DFT results

| crystal | space group | theory | calculated energy band gap [eV] | expt. |
|---|---|---|---|---|
| orthorhombic AlOCl | Pmmn, orthorhombic | evGW0 | 9.20 | - |
| Na2LaBiS4 | I-4m2 | HSE06 with spin-orbit coupling | 0.38 | - |
| Ba2GaNbO6 | Fm-3m | r2SCANh | 4.64 | - |
| Mg3SiSe4Br2 | Pnma | HSE06 | 3.76 | - |
| hexagonal potassium sulfide K2S2 | P-62m, hexagonal | HSE06 | 2.57 | - |
| cubic Ta-Rh-Ir-Sn compound Ta2RhIrSn2 | F-43m, cubic | HSE06 | 1.63 | - |
| tetragonal Li2CaCO4 | I-42m, tetragonal | r²SCAN | 6.09 | - |
| Ba5(Se3)(HF2)2F6 | P1 | evGW0 | 3.46 | - |
| tetragonal silver fluoride Ag3F2 | I4/mmm, tetragonal | HSE06 | 2.98 | - |
| monoclinic chromium ruthenium chloride CrRuCl6 | C2, monoclinic | r2SCAN+U+rVV10 | 0.60 | - |
| cubic barium lead hafnium oxide Ba2PbHfO6 | Fm-3m, cubic | HSE06 | 4.03 | - |
| yellow TlI | - | an optimally tuned hybrid with spin-orbit coupling | 2.59 | band gap 2.8 eV |
| monoclinic cobalt iron oxide CoFe3O6 | Cm, monoclinic | r2SCAN+U | 1.36 | - |
| K2NaAlAs2 | Ibam | r2SCAN+rVV10 | 1.69 | - |
| tetragonal calcium chromium fluoride CaCrF4 | I4/mcm, tetragonal | r2SCAN+U | 3.08 | - |
| rhombohedral PbBiTe2Br | R-3m, rhombohedral | r2SCAN+rVV10 | 1.28 | - |
| tetragonal CaCuO2Br | I4mm, tetragonal | r2SCANh | 0.00 | - |
| monoclinic barium zinc chloride Ba2ZnCl6 | P2_1/c, monoclinic | r2SCAN+rVV10 | 5.16 | - |
| rhombohedral gold scandium oxide AuScO2 | R-3m, rhombohedral | HSE06 | 2.95 | - |
| monoclinic rubidium gold iodide RbAuI3 | C2/m, monoclinic | GGA-PBE | 0.80 | band gap 1.11 eV (distorted double perovskite, monoclinic, powder absorption spectroscopy) |
| rhombohedral lithium cobalt chromium oxide Li2CoCrO4 | R-3m, rhombohedral | PBE+U | 2.28 | - |
| Rb2CaPbBr6 | C2/m | r2SCAN+rVV10 | 3.60 | - |
| Rb2TaSbO6 | Fm-3m | HSE06 | 3.94 | - |
| orthorhombic RbOH·H2O | Cmc2_1, orthorhombic | HSE06 | 6.07 | - |
| tetragonal Rb2KScF6 | - | HSE06 | 8.83 | - |
| cubic rubidium vanadium telluride Rb3VTe4 | I-43m, cubic | HSE06 | 1.49 | - |
| monoclinic HgSe6Br2 | C2/m, monoclinic | r2SCAN+rVV10 | 1.29 | - |
| hexagonal cesium gallium telluride Cs3GaTe3 | P-62m, hexagonal | HSE06 | 2.70 | - |
| KBiF4 | P21 | DD-r2SCANH with spin-orbit coupling | 7.67 | - |
| hexagonal hafnium platinum arsenide Hf6PtAs2 | P-6, hexagonal | r²SCAN | 0.00 | - |
| monoclinic cesium copper scandium telluride CsCu2Sc3Te6 | C2/m, monoclinic | r²SCAN | 0.30 | - |
| hexagonal Cs-K-Pd-Au compound Cs2KPdAu | P6_3/mmc, hexagonal | GGA-PBE | 0.65 | - |